Computed values

| Crystal | Symmetry | Functional | Remark | Result | expt. |
|---|---|---|---|---|---|
| wurtzite indium phosphide | - | DFT (LDA) | - | V/N 25 Å^3/atom | InP (F-43m): volume = 25.41 Å³/atom (diffraction) |
| trigonal mercury telluride | P3_221 | DFT (r2SCAN) | doubtful | average electronic part of the relative permittivity 12.14; long-wavelength index of refraction (isotropic average) 3.484 | HgTe (F-43m): electronic permittivity = 14 (reststrahlen reflectivity), refractive index = 3.7 |
| rhombohedral ordered KTa0.5Nb0.5O3 | R3m | DFT-PBE | - | V/N 13 Å^3/atom | - |
| monoclinic titanium niobium nitride (Ti5Nb2N7) | C2/m | DFT-PBE | - | V/N 10 Å^3/atom | - |